Computed values

cubic Mn4Be3Si3O12S (space group P-43n) | r²SCAN0 | computed energy band gap: 5.85 eV
spinel tritin tetranitride | revPBE+D3 | volume: 13.3 Å^3/atom
V2CAs MAX phase | HSE06+D3 | enthalpy of formation: -0.71 eV/atom
orthorhombic lithium gallium disulfide | HSEsol | volume: 19.6 Å^3/atom; vs expt.: volume 19.90 Å³/atom (diffraction)
arcanite (dipotassium sulfate) | revPBE+D3 | computed direct band gap: 5.59 eV
Li4GeS4 (space group Pnma) | DFT-PBEsol | volume: 18.3 Å^3/atom; vs expt.: volume 18.59 Å³/atom (diffraction)
hexagonal Pd2Ge | PET-OMat (a learned potential that was trained on PBE), at its own relaxed structure and not DFT's | enthalpy of formation: -0.53 eV/atom
spinel cadmium iron oxide | DFT-HSE06 | a-axis lattice constant: 8.712 Å; vs expt.: a = 8.69 Å (cF56)
rock-salt silver monobromide (space group Fm-3m) | vdW-DF2 (remark: without LO-TO splitting) | highest-frequency Γ mode without LO–TO splitting: 68 1/cm; vs expt.: highest zone-centre phonon 79 cm⁻¹ (290 K, far-infrared reflection)
B2 AlIr (space group Pm-3m) | rev-vdW-DF2 | a-axis lattice constant: 3.004 Å; vs expt.: a = 2.983 Å (CsCl type)
cubic perovskite barium zirconium oxide | B3LYP (remark: the highest polar mode's) | transverse optical phonon frequency at the Γ point: 480 1/cm
honeycomb sodium iridate | PBE+D3 | a-axis lattice constant: 5.483 Å | b lattice parameter: 9.459 Å | lattice constant c: 5.545 Å | lattice angle β: 109.60 °; vs expt.: a = 5.43, b = 9.4, c = 5.61 Å (single crystal, single-crystal XRD, on the paper's own axes)
orthorhombic yttrium monoaluminate (YAlO3) (space group Pnma) | DFT-r2SCAN | optical permittivity ε_opt: 3.83; vs expt.: electronic permittivity 3.677 (orthorhombic distorted perovskite (Pbnm), single crystal, along a, 300 K, spectroscopic ellipsometry)
monoclinic V2NaO4 (space group C2/c) | r²SCAN+U | volume: 11.9 Å^3/atom; vs expt.: volume 11.58 Å³/atom (293 K, diffraction)
BaZnOS (space group Cmcm) | DFT-r2SCAN | cohesive energy E_coh: 4.38 eV/atom
monoclinic YbKSiS4 (space group P2_1) | B3LYP (remark: in its own antiferromagnetic order) | total magnetic moment per atom: 0.00 μB/atom
KSbSe2 (space group P-1) | optB88-vdW | computed energy band gap: 1.29 eV
Na2W2O7 (space group Cmce) | PBE0 | ε_s: 8.7; vs expt.: static permittivity 8.1 (ceramic, microwave frequency)
rock-salt caesium fluoride, at the r2SCAN geometry | LAK | computed energy band gap: 5.95 eV; vs expt.: band gap 9.9 eV
orthorhombic CdEuGeSe4 (space group Ama2) | B3LYP | computed energy band gap: 2.17 eV; vs expt.: band gap 2.25 eV (orthorhombic)
tetragonal Tl6SI4 (space group P4/mnc) | PBE0 | computed energy band gap: 2.97 eV; vs expt.: band gap 2.04 eV
wolframite-type magnesium wolframate | vdW-DF2 | stiffness matrix element C33: 262 GPa | stiffness matrix element C44: 64.7 GPa | stiffness matrix element C66: 31.5 GPa
monoclinic EuKSiS4 (space group P2_1) | rVV10 | volume: 25.3 Å^3/atom; vs expt.: volume 24.64 Å³/atom (170 K, diffraction)
hexagonal pentacalcium fluoride triphosphate (Ca5(PO4)3F) (space group P6_3/m) | RPBE | incompressibility: 68 GPa; vs expt.: bulk modulus 94 GPa (fluorapatite, mineral, ultrasonic)
trigonal rubidium iron molybdate (RbFeMo2O8) (space group P-3m1) | r²SCAN+U (remark: the highest polar mode's) | transverse optical phonon frequency at the Γ point: 972 1/cm
orthorhombic dirhodium trisulfide (Rh2S3) (space group Pbcn) | revPBE+D3 | a-axis lattice constant: 8.401 Å | b lattice parameter: 5.951 Å | lattice constant c: 6.086 Å; vs expt.: a = 8.462, b = 5.985, c = 6.138 Å (diffraction, on the paper's own axes)
TbN (space group Fm-3m) | DFT-PBE | isotropic shear modulus: 121 GPa | polycrystalline elastic modulus E: 289 GPa | aggregate Poisson's ratio: 0.198 | stiffness matrix element C11: 326 GPa | stiffness matrix element C12: 76.3 GPa | stiffness matrix element C13: 76.3 GPa
defect chalcopyrite mercury selenogallate | B3LYP | volume: 28.0 Å^3/atom
cubic Cr23C6 (space group Fm-3m) | rev-vdW-DF2 | a-axis lattice constant: 10.495 Å; vs expt.: a = 10.659 Å (complex fcc)
RbCuZrSe3 (space group Cmcm) | DFT-r2SCAN | a-axis lattice constant: 3.915 Å | b lattice parameter: 15.358 Å | lattice constant c: 10.233 Å; vs expt.: a = 3.895 Å (single crystal, 293 K, single-crystal X-ray diffraction, on the paper's own axes)
orthorhombic CoLuC2 (space group Amm2) | LAK (remark: in its own antiferromagnetic order) | total magnetic moment per atom: 0.00 μB/atom
zinc gallium oxide spinel | rev-vdW-DF2 | computed energy band gap: 2.41 eV